[DFT (r2SCAN)] NaFe4S2 (space group P42/mnm, No. 136): heat of formation = -0.28 eV atom⁻¹
[DFT (PBE)] MnFeCoSi (space group F-43m, No. 216): maximum on-site magnetic moment = 2.55 μ_B, μ_0M_s = 1.06 T, absolute DOS spin polarization at EF = 100 %, magnetic energy difference ΔE = E_other − EFM (lowest-energy other order) = 72 meV per magnetic atom [lab value: ordered moment = 2.22 μB (polycrystal, for Mn, 295 K, XMCD sum rules), saturation moment per atom = 1.012 μB (5 K, SQUID magnetometry)]